First-principles data

monoclinic FeTi₂Si₂ (C2/m), under biaxial strain of -3% in the (001) plane; DFT-LDA; mean atomic volume 12.8 A^3/atom
orthorhombic CO₂ (Pbcn); HSE06+D3; mean atomic volume 15.8 A^3/atom [experiment: CO2 (Pa-3): volume 14.82 Å³/atom (150 K, diffraction)]
monoclinic C₄H₉PO₄S (Pc), uniaxially strained by +2% along [001]; rVV10; mean atomic volume 10.9 A^3/atom
TiSiGe (P2/c), -1.5% biaxial strain in the (010) plane; PET-OMAD-S (machine-learned potential); mean atomic volume 14.3 A^3/atom
tetragonal TaCo₅Al₄ (P4/mmm); r2SCAN meta-GGA; mean atomic volume 11.7 A^3/atom
orthorhombic SrTiO₃ (Amm2); rigid-ion Morse (force field) (remark: doubtful); mean atomic volume 12.1 A^3/atom [experiment: SrTiO3 (Pm-3m): volume 11.91 Å³/atom (diffraction)]
orthorhombic FePt₂Ni (Pmmm); GGA-PBEsol; mean atomic volume 13.1 A^3/atom
monoclinic C₅H₆N₄S (P2₁); r2SCAN+D3(BJ)-ATM; mean atomic volume 10.5 A^3/atom
orthorhombic NiGe₂ (Cmce), under biaxial strain of -2% in the (010) plane; r2SCAN meta-GGA; mean atomic volume 14.4 A^3/atom
Hf4TeS (Amm2); GGA-PBEsol; mean atomic volume 20.8 A^3/atom
monoclinic Mg₃Al₂P₄ (C2/c), pressure: 1.5 GPa; GGA-PBEsol; mean atomic volume 19.1 A^3/atom
LaOH (F-43m); GGA-PBEsol; mean atomic volume 14.8 A^3/atom
orthorhombic Co₃NiIn₁₂ (Amm2); GGA-PBEsol; mean atomic volume 20.2 A^3/atom
Ca3MnBi2O9 (P-3m1); CHGNet 0.3.0 (machine-learned potential); mean atomic volume 14.5 A^3/atom
tetragonal IrMo₄Al₅ (P4/mmm); r2SCAN meta-GGA; mean atomic volume 14.9 A^3/atom
TaBi2PO10 (Fmmm), at 8 GPa; r2SCAN meta-GGA; mean atomic volume 11.8 A^3/atom
NbTeSe (P-3m1); r2SCAN+D3(BJ); mean atomic volume 24.5 A^3/atom
monoclinic C₁₂H₁₂S₄ (P2₁/c), pressure: 1 GPa; rVV10 (remark: doubtful: the cell isn't fully relaxed); mean atomic volume 9.6 A^3/atom [experiment: C12H12S4 (P21/c) at ambient pressure: volume 10.66 Å³/atom (296 K, diffraction)]
tetragonal YFeCd₅ (P4/mmm), under biaxial strain of -0.8% in the (110) plane; GGA-PBEsol (remark: not the ground state); mean atomic volume 21.3 A^3/atom
pyrochlore Y₂Mo₂O₇, pressure: 5 GPa; r2SCAN meta-GGA; mean atomic volume 12.0 A^3/atom [experiment: Y2Mo2O7 (Fd-3m) at ambient pressure: volume 12.17 Å³/atom (diffraction)]
cubic TiGa₇ (Fm-3m), under biaxial strain of +0.5% in the (001) plane; r2SCAN meta-GGA; mean atomic volume 16.7 A^3/atom
TaMoNiAl9 (R3), at 10 GPa; PET-OMat-S (machine-learned potential); mean atomic volume 14.3 A^3/atom
orthorhombic Ti₇W₅ (Cmmm), under biaxial strain of +3% in the (001) plane; EAM (force field); mean atomic volume 17.3 A^3/atom
orthorhombic HfSe₂ (Pnma); rev-vdW-DF2; mean atomic volume 20.5 A^3/atom
orthorhombic SrCa₃Ir₂Ag₂N₂ (Fmmm); PET-MAD-S 1.6 (machine-learned potential); mean atomic volume 20.5 A^3/atom
monoclinic Hg₂SeTe (C2); Stillinger-Weber (force field); mean atomic volume 30.8 A^3/atom
cubic Ca₂CoPO₆ (Fm-3m); MS-B86bl; mean atomic volume 10.2 A^3/atom
monoclinic LiBa₂Fe₂N₃ (C2/c); GGA-PBEsol; mean atomic volume 16.1 A^3/atom
C15 LaNi₂ (Fd-3m); optPBE-vdW; mean atomic volume 17.0 A^3/atom [experiment: volume 16.29 Å³/atom (diffraction)]
orthorhombic Sr₂ZrSnO₆ (Pmm2); SevenNet-l3i5 (machine-learned potential); mean atomic volume 14.4 A^3/atom
cubic perovskite SnTiO₃, optimized from Pm-3m input geometry; GGA-PBEsol; mean atomic volume 11.9 A^3/atom
SrTa2Nb2O11 (Cm); HSE06 hybrid DFT; mean atomic volume 15.7 A^3/atom